Simulation summary

PBE run on Hf2TiNbN4 (Pmn21), -1% biaxial strain in the (001) plane finished: volume = 11 Å³ per atom
PBE run on Au-Ag compound AuAg3 (Cmmm, orthorhombic), uniaxial strain ∥ [001]: +3% finished: density of states N(E) averaged over approximately EF ± 0.2 eV = 0.280 states/eV per atom, uniaxial stress (tension positive) = 1.807 GPa
PBE+D3(BJ) run on ZnHgSeTe (R3m, rhombohedral) (remark: without LO-TO splitting) finished: highest optical phonon frequency at Γ = 194 cm⁻¹
AM05 run on PdAu (R-3m) finished: average vF = 5.215 10⁵ m/s
SevenNet-0 (machine-learned potential) run on InBNSb (R3m, rhombohedral) (remark: doubtful: it relaxed to a cell whose proportions differ from the given one's by over 8%; without LO-TO splitting) finished: highest optical phonon frequency at Γ = 1019 cm⁻¹
PBEsol run on Cd3Se2Te (Cmc2_1, orthorhombic), uniaxial strain ∥ [100]: -2.4% finished: lattice parameter a = 12.87 Å, length of lattice vector b = 7.690 Å, c-axis lattice parameter = 7.222 Å, crystallographic density Dx = 5.787 g/cm3, mean NN distance = 2.655 Å, shortest Te–X distance (X in the first shell) = 2.791 Å
PBE run on strontium scandium niobium selenide (Sr4ScNbSe8) (C2/m, monoclinic) finished: shortest Nb–X distance (X in the first shell) = 2.552 Å, longest Nb–X distance (X = first-shell neighbor) = 2.586 Å
LDA run on tantalum niobium carbide (TaNb2C3) (Immm, orthorhombic), using the TaNb2N3 cell parameters finished: density of states N(E) averaged over approximately EF ± 0.2 eV = 0.309 states/eV per atom
PBE run on AgBiSeTe (R3m), +2.4% biaxial strain in the (11-20) plane (remark: doubtful: the k-points may have missed a band edge, or a crossing of bands) finished: effective mass of electrons = 0.38 m_0
non-SCC DFTB (tight binding) run on orthorhombic tridymite (SiO2) (C222_1, orthorhombic), uniaxial strain ∥ [001]: +1% finished: volume = 14 Å³ per atom [observed: unstrained SiO2 (C2221): volume 15.08 Å³/atom (diffraction)]
PBE run on wurtzite BeO (P63mc) finished: crystallographic density Dx = 2.966 g/cm3, mean NN distance = 1.655 Å, lattice parameter a = 2.711 Å, c-axis lattice parameter = 4.402 Å, shortest distance between beryllium and a neighbouring atom = 1.655 Å [observed: density 3000 kg/m³ (300 K), a = 2.7 Å (hP4)]
PBE run on Ti2N2O (Cmc2_1, orthorhombic) finished: volume = 17 Å³ per atom
r²SCAN run on Pt3PdGeSi3 (Pm, monoclinic), +1% (010) biaxial strain finished: density of states N(E) averaged over approximately EF ± 0.2 eV = 0.242 states/eV per atom, strain-induced change in total energy = 2.156 meV per atom, avg. in-plane stress (+ = tension) = 2.304 GPa
PBE run on BaMn2Zn3 (Cmcm) finished: total magnetic moment per atom = 1.1 Bohr magnetons per atom
PBE run on scandium chloride (ScCl3), 2D sheet, using the FeCl3 cell parameters finished: mean NN distance = 2.481 Å, thickness t measured between outermost atomic centres = 2.908 Å, avg. NN distance at the Sc site (6 neighbors) = 2.481 Å
PBE run on Ag-In compound AgIn (P-3m1, trigonal) finished: volume = 22 Å³ per atom
SCAN run on cubic PbZrO3 (Pm-3m, cubic), at p = 4 GPa finished: volume = 14 Å³ per atom [observed: PbZrO3 (Pbam) at ambient pressure: volume 14.27 Å³/atom (100 K, diffraction)]
HSE06 run on rutile HfO2 (P42/mnm) finished: calculated Eg = 5.5 eV [observed: HfO2 (phase not stated): band gap 5.68 eV]
r²SCAN run on scandium nickel oxide (ScNiO3) (Pnma, orthorhombic) finished: total magnetic moment per atom = 0.6 Bohr magnetons per atom
r²SCAN run on Cd3O2S (P-3m1, trigonal) finished: calculated Eg = 0.0 eV
PBEsol run on Hg (P6/mmm, hexagonal) finished: lattice parameter a = 5.262 Å, crystallographic density Dx = 13.60 g/cm3 [observed: Hg (solid, R-3m): density 14.19 g/cm³ (frozen solid)]
MACE-MPA-0 (machine-learned potential) run on GeO2 (Fm-3m, cubic) finished: E − E(Fd-3m) = 462.9 meV per atom
r²SCAN run on potassium iron aluminum oxide (KFe3Al8O17) (Cm, monoclinic) finished: largest on-site spin moment = 4.090 μB
PBEsol run on W-Ta compound WTa2 (I4/mmm, tetragonal) finished: density of states N(E) averaged over approximately EF ± 0.2 eV = 0.919 states/eV per atom, average vF = 5.375 10⁵ m/s
PBE+U run on scandium bismuth nickel oxide (ScBiNi2O6) (C2, monoclinic) finished: total magnetic moment per atom = 0.0 Bohr magnetons per atom
PET-OMAD-S (machine-learned potential) run on scandium indium oxide (ScInO3) (R3c, rhombohedral), -2% (0001) biaxial strain finished: volume = 12 Å³ per atom
PET-MAD-S 1.6 (machine-learned potential) run on Ag-Al-Bi compound Ag6AlBi (Pmm2, orthorhombic) (remark: without LO-TO splitting) finished: highest optical phonon frequency at Γ = 201 cm⁻¹
PET-OMat-S+D3(BJ) (machine-learned potential) run on indium telluride (InTe) (P-6m2, hexagonal), -1.5% (0001) biaxial strain finished: strain-induced change in total energy = 2.920 meV per atom, avg. in-plane stress (+ = tension) = -0.920 GPa
PET-MAD-S 1.6 (machine-learned potential) run on monoclinic GaAlO3 (C2/m), -1% biaxial strain in the (001) plane finished: volume = 10 Å³ per atom
PBEsol run on GeSi2C2 (R3m, rhombohedral) finished: volume = 12 Å³ per atom
PBE run on Mn2Fe3Pt4Ni3 (Amm2), +3% uniaxial strain along [001] finished: lattice parameter a = 3.624 Å, length of lattice vector b = 16.16 Å, c-axis lattice parameter = 5.532 Å, crystallographic density Dx = 12.65 g/cm3, mean NN distance = 2.614 Å, shortest Pt–X distance (X in the first shell) = 2.622 Å
PBEsol run on ordered Sn0.1Si0.4Ge0.5 (R3m, rhombohedral), -1% (0001) biaxial strain finished: density of states N(E) averaged over approximately EF ± 0.2 eV = 0.089 states/eV per atom, strain-induced change in total energy = 2.279 meV per atom, avg. in-plane stress (+ = tension) = -1.625 GPa